rock-salt lead selenide by hybrid DFT (HSE06) → unit cell dimension a 6.168 Å [observed: a = 6.125 Å (cubic)]
rock-salt rubidium iodide by DFT-PBE → unit cell dimension a 7.490 Å [observed: a = 7.34 Å (298 K)]
Ba2YInSe5 (Cmc21) by rVV10 → unit cell dimension a 4.321 Å, lattice parameter b 19.031 Å, c-axis length 13.445 Å [observed: a = 4.252, b = 18.74, c = 13.271 Å (153 K, diffraction, on the paper's own axes)]
C15 LaRh2 by revTPSS → unit cell dimension a 7.595 Å [observed: a = 7.646 Å (C15, X-ray diffraction)]
FeSO4 (ferrous sulfate) (Pnma) by revTPSS → unit cell dimension a 8.745 Å, lattice parameter b 6.818 Å, c-axis length 4.828 Å [observed: a = 8.704, b = 6.801, c = 4.787 Å (293 K, diffraction, on the paper's own axes)]
hambergite (Be2(BO3)(OH)) by HSEsol → unit cell dimension a 4.397 Å, lattice parameter b 9.726 Å, c-axis length 12.044 Å [observed: a = 4.436, b = 9.654, c = 12.347 Å (diffraction, on the paper's own axes)]
TaFe2 (P63/mmc) by r²SCAN0 → unit cell dimension a 4.950 Å, c-axis length 8.070 Å [observed: a = 4.825, c = 7.875 Å (C14)]
layered LiVO2 by optB86b-vdW → unit cell dimension a 2.838 Å, c-axis length 14.774 Å [observed: a = 2.84, c = 14.7 Å (α-NaFeO2 type)]
B2 PdAl (Pm-3m) by HSEsol → unit cell dimension a 3.031 Å [observed: a = 3.03 Å (B2, phase stable above 700 C)]
Cs2Hg3S4 (Ibam) by rVV10 → unit cell dimension a 6.346 Å, lattice parameter b 11.855 Å, c-axis length 14.402 Å [observed: a = 6.278, b = 11.601, c = 14.431 Å (293 K, diffraction, on the paper's own axes)]
Eu2ZnGe2OS6 (P-421m) by DFT (r2SCAN) → unit cell dimension a 9.366 Å [observed: a = 9.397, c = 6.159 Å (powder XRD)]
Ag2In2GeSe6 (Cc) by r²SCAN+D3 → unit cell dimension a 12.760 Å, lattice parameter b 7.517 Å, c-axis length 12.710 Å, lattice angle β 109.65 degrees [observed: a = 12.692, b = 7.492, c = 12.644 Å (on the paper's own axes)]
B2 LuPd by revPBE → unit cell dimension a 3.473 Å [observed: a = 3.415 Å (diffraction)]
K2EuSiSe5 (P21/c) by hybrid DFT (HSE06) → unit cell dimension a 11.739 Å, lattice parameter b 10.014 Å, c-axis length 9.023 Å, lattice angle β 91.58 degrees
BiCdO2Cl (P21/m) by RPBE (remark: it relaxed far from the starting structure) → unit cell dimension a 6.831 Å, lattice parameter b 4.315 Å, c-axis length 7.763 Å, lattice angle β 89.72 degrees [observed: a = 7.588, b = 4.14, c = 6.059 Å (293 K, powder X-ray diffraction, on the paper's own axes)]
3R-copper indium oxide by BLYP → unit cell dimension a 3.409 Å, c-axis length 17.603 Å [observed: a = 3.292, c = 17.388 Å (delafossite)]